Simulation summary

PBEsol predicts that CoNiCu in Imm2, No. 44 has a volume per atom of 10.7 Å³/atom.
r2SCAN predicts that ordered AlAs0.5P0.5 in P-4m2, No. 115 has a volume per atom of 21.7 Å³/atom.
MACE-MPA-0 (machine-learned potential) predicts that ZrTaVSi6 in P2, No. 3 has a volume per atom of 14.5 Å³/atom.
PBE predicts that Ca10ZnCdO12 in C2/m has a volume per atom of 13.8 Å³/atom.
r2SCAN predicts that LaTaO4 in C2/c has a volume per atom of 13.8 Å³/atom. Experimentally, LaTaO4 (Cmc21) has a volume of 13.61 Å³/atom (diffraction).
PBEsol gives Sr2TiSnO6 in I4/m, No. 87 a volume per atom of 12.5 Å³/atom.
PBE predicts that TiMoC in P3m1, No. 156 has a volume per atom of 12.7 Å³/atom.
PET-MAD-S 1.6 (machine-learned potential) gives VTaC2 in R-3m, No. 166 a volume per atom of 10.0 Å³/atom.
PBEsol gives Cs3RbAu7Sn2 in R3m, No. 160 a volume per atom of 30.4 Å³/atom.
LDA gives CdI2-type GeI2 a volume per atom of 33.0 Å³/atom. Measurements on GeI2 (P-6m2) find a volume of 32.94 Å³/atom (diffraction).
PBEsol gives ordered Sc0.5In0.5N in P4/mmm, No. 123 a volume per atom of 11.9 Å³/atom.
r2SCAN gives ordered Sc0.75In0.25N in I4/mmm, No. 139 a volume per atom of 11.8 Å³/atom.
MACE-MPA-0+D3(BJ) (machine-learned potential) predicts that In2HfSiO7 in Cm, No. 8 has a volume per atom of 13.8 Å³/atom.
PBE predicts that Li4PCl in R-3m, No. 166 has a volume per atom of 18.7 Å³/atom.
PBE gives ZnTe a volume per atom of 29.5 Å³/atom. Measurements on ZnTe (F-43m) find a volume of 28.08 Å³/atom (diffraction).
bond-order (force field) gives Cd2ZnTe3 in P3m1 a volume per atom of 31.8 Å³/atom.
PBE gives AgCuIn6 in C2/m a volume per atom of 25.4 Å³/atom.
PBE predicts that LiSbTi2O6 in R3, No. 146 has a volume per atom of 11.8 Å³/atom.
MACE-MPA-0 (machine-learned potential) gives α-LiIO3 a volume per atom of 13.9 Å³/atom. When it is measured, the volume is 13.44 Å³/atom (diffraction).
PBE predicts that cubic perovskite MgRbF3 in Pm-3m, No. 221 has a volume per atom of 14.1 Å³/atom.
PBE+D3 gives chalcopyrite MgSiAs2 a volume per atom of 23.4 Å³/atom.
Stillinger-Weber (force field) gives ordered Zn0.75Cd0.25S0.5Se0.5 in Fmm2, No. 42 a volume per atom of 22.6 Å³/atom.
MACE-MPA-0+D3(BJ) (machine-learned potential) gives ordered Al0.5In0.5GaZnO4 in C2/m, No. 12 a volume per atom of 11.0 Å³/atom.
r2SCAN predicts that WMo2Si6 in C222, No. 21 has a volume per atom of 13.3 Å³/atom.
PBE predicts that SrBiO2Cl in Cmcm has a volume per atom of 20.9 Å³/atom.
MACE-MPA-0 (machine-learned potential) gives VW2Si3Ge3 in Cm, No. 8 a volume per atom of 14.2 Å³/atom.
PBEsol predicts that In3GaAl2N6 in Cm, No. 8 has a volume per atom of 12.9 Å³/atom.
PBE predicts that InAl5N6 in Cm, No. 8 has a volume per atom of 11.5 Å³/atom.
PET-OMat-S (machine-learned potential) gives Al7P3Sb3As in P1, No. 1 a volume per atom of 24.8 Å³/atom.
PBE+D3(BJ) gives Sb2SeSTe in Pm, No. 6 a volume per atom of 26.9 Å³/atom.
PBEsol gives ε-Cu3Sn in Pmmn, No. 59 a volume per atom of 13.9 Å³/atom. Experimentally, it has a volume of 14.05 Å³/atom (diffraction).
PET-OMAD-S (machine-learned potential) gives wurtzite ZnS a volume per atom of 19.2 Å³/atom. As measured, ZnS (P63mc) has a volume of 19.81 Å³/atom (diffraction).